According to PBEsol, filled skutterudite LaFe4Sb12 (biaxial ε∥ = +1.5%, (111) plane) has a N(E) within ~0.4 eV of EF of 0.363 states/eV per atom, a spin polarization near the Fermi level of -36.39 %, a largest atomic spin magnetic moment of 0.276 μB, a strain energy of 5.315 meV per atom and a direction-averaged in-plane stress σip (positive for tension) of 2.566 GPa.

According to LDA, Mg5Co9P7 [P-6] (+2% uniaxial strain along [0001]) has a N(E) within ~0.4 eV of EF of 0.640 states/eV per atom.

At the r2SCAN level, Th2InH4 [I4/mcm] (in the unit cell of Th2AlH4) shows a N(E) within ~0.4 eV of EF of 0.234 states/eV per atom, a shear modulus (VRH average) of 73.09 GPa, a Young's modulus (Voigt–Reuss–Hill average) of 181.8 GPa, an elastic constant C11 of 209.6 GPa, an elastic constant C12 of 73.25 GPa and an elastic constant C13 of 64.19 GPa.

At the PBEsol level, Hf3O [P312] (on the lattice of Ti3O) shows a N(E) within ~0.4 eV of EF of 0.395 states/eV per atom.

At the LDA level, Hf5Zr2C7 [C2/m] (biaxial ε∥ = -3%, (100) plane) shows a N(E) within ~0.4 eV of EF of 0.147 states/eV per atom.

According to LDA, PbSi2Ge3 [F222] has a N(E) within ~0.4 eV of EF of 0.142 states/eV per atom.

According to LDA, BaHfNi4Al6 [P6/mmm] (-3% uniaxial strain along [1-100], other dimensions held) has a N(E) within ~0.4 eV of EF of 0.552 states/eV per atom.

According to PBE, Mo2ZrN3 [P-3m1] (+2% (0001) biaxial strain, out-of-plane dimension fixed) has a N(E) within ~0.4 eV of EF of 0.589 states/eV per atom, a strain energy of 17.49 meV per atom and a direction-averaged in-plane stress σip (positive for tension) of 12.67 GPa.

According to PBE, ScB5N6 [P3m1] (in the unit cell of AlB5N6) (remark: doubtful) has a N(E) within ~0.4 eV of EF of 0.103 states/eV per atom.

At the PBE level, Ta2NbN3 [P-62m] shows a N(E) within ~0.4 eV of EF of 0.106 states/eV per atom.

At the PBE level, WRu [P4/mmm] shows a N(E) within ~0.4 eV of EF of 0.934 states/eV per atom and an energy per atom referenced to the R-3m atomic arrangement of -86.99 meV per atom.

According to WC, Ti2Ni [Fd-3m] (under 4.5 GPa pressure) (remark: doubtful: the average over energy may be far from the value at the Fermi level itself, and can even change the other way) has a N(E) within ~0.4 eV of EF of 1.440 states/eV per atom.

At the AM05 level, Nb2Co2CuAg [Pmma] shows a N(E) within ~0.4 eV of EF of 1.319 states/eV per atom, a spin polarization near the Fermi level of -2.75 % and a largest atomic spin magnetic moment of 0.417 μB.

According to PBEsol, Fe3C [Pnma] (biaxial ε∥ = +0.75%, (100) plane) (remark: doubtful) has a N(E) within ~0.4 eV of EF of 0.879 states/eV per atom and a direction-averaged in-plane stress σip (positive for tension) of 3.120 GPa.

At the PBE level, Os2B3C [Pmn21] shows a N(E) within ~0.4 eV of EF of 0.375 states/eV per atom.

According to PBE, Pb2SnSe3 [Pmmm] has a N(E) within ~0.4 eV of EF of 0.382 states/eV per atom.

According to PBEsol, Ta5VC6 [P-3m1] has a N(E) within ~0.4 eV of EF of 0.366 states/eV per atom.

According to PBEsol, ZrNbN2 [Imma] (uniaxial [100] strain of +1%) has a N(E) within ~0.4 eV of EF of 0.385 states/eV per atom, a strain energy of 1.192 meV per atom and an applied uniaxial stress (σ > 0 for tension) of 3.587 GPa.

According to SCAN, ZrFe6Ge6 [P6/mmm] (biaxial ε∥ = +2.4%, (11-20) plane) has a N(E) within ~0.4 eV of EF of 0.490 states/eV per atom, a spin polarization near the Fermi level of -15.89 % and a largest atomic spin magnetic moment of 2.582 μB. Measurements on unstrained ZrFe6Ge6 (P6/mmm) find an ordered moment of 1.96 μB (for Fe, 2 K, powder neutron diffraction).

At the PBE level, SnGe [Pm] shows a N(E) within ~0.4 eV of EF of 0.082 states/eV per atom.

At the PBEsol+D3 level, RbAu4Ga6 [P-6m2] shows a N(E) within ~0.4 eV of EF of 0.310 states/eV per atom.

At the PBE level, Mn3Ni6InGa2 [P-3m1] shows a N(E) within ~0.4 eV of EF of 0.686 states/eV per atom, a spin polarization near the Fermi level of -28.22 % and a largest atomic spin magnetic moment of 3.360 μB.

At the LDA level, Co9PtNi2 [P4/mmm] (biaxial ε∥ = +3%, (001) plane) shows a N(E) within ~0.4 eV of EF of 1.223 states/eV per atom, a spin polarization near the Fermi level of -57.53 % and a largest atomic spin magnetic moment of 1.691 μB.

At the LDA level, YScNi2Ga10 [Pmmm] (+4.5% shear deformation between [100] and [001]) shows a N(E) within ~0.4 eV of EF of 0.356 states/eV per atom, a strain energy of 4.543 meV per atom and a σ_shear of 2.261 GPa.